Simulation summary

formula & space group & system & method & remark & theoretical bandgap energy [eV] & experiment \\
\hline
MoSSe & P-3m1 & sheet, 1 layer & DFT (LDA) & - & 1.68 & MoSSe (Janus 1H monolayer, P3m1): optical gap = 1.75 eV (monolayer, 77 K, photoluminescence) \\
Na4BaSrCd2Sb4 & Pm & - & PBE+D3(BJ) & - & 0.15 & - \\
MgZn2Se3 & P3m1 & (11-20) surface, 4.1 Å film & hybrid DFT (HSE06) & - & 3.51 & - \\
ordered Si0.5Ge0.5O2 (010) & Cmmm & 6.2 Å thick layer & HSE06@PBE & - & 4.07 & - \\
ordered W0.5Mo0.5O3 & Amm2 & two-dimensional structure, 1-layer & rev-vdW-DF2 & doubtful: the gap is so narrow that the bands may be crossed or inverted & 0.03 & - \\
Na3AgO & Pm-3m & - & HSE06@PBE & - & 0.51 & - \\
CaZn2P2 & P-3m1 & - & LAK & - & 1.43 & - \\
MgHfO3 & R3c & - & DFT (PBEsol) & - & 5.13 & - \\
ZrHfO4 & I-4m2 & (100) surface, 8.0 Å film & hybrid DFT (HSE06) & - & 5.53 & - \\
Ge2ZrTiO8 & C222 & - & DFT (PBE) & - & 2.79 & - \\
Nb2S5 & Pmmn & - & DFT (r2SCAN) & doubtful: so small a gap may close between the k-points & 0.07 & - \\
ZrTaC2 (110) & P4/mmm & 4.6 Å thick layer & DFT (r2SCAN) & - & 0.00 & - \\
Nb2O5 & Pmmn & (010) surface, 19.3 Å film & PBE0@PBE & - & 3.89 & bulk Nb2O5 (phase not stated): band gap = 3.49 eV \\
Mo2S3Se & C2/m & sheet, 1 layer & HSE06@PBE & - & 2.12 & Mo2S3Se (alloy, P63/mmc): optical gap = 1.79 eV (1 layer, photoluminescence) \\
MgZnPI & P3m1 & - & hybrid DFT (HSE06) & - & 1.73 & - \\
ordered Mg0.25Zn0.75O (010) & Cm & 4.9 Å thick layer & PBE0@PBE & doubtful: differences from other cells or methods may come from unequal k-meshes, smearings or other settings & 4.41 & Mg0.25Zn0.75O (alloy, wurtzite, P63mc): band gap = 3.8 eV (film, 300 K, optical absorption) \\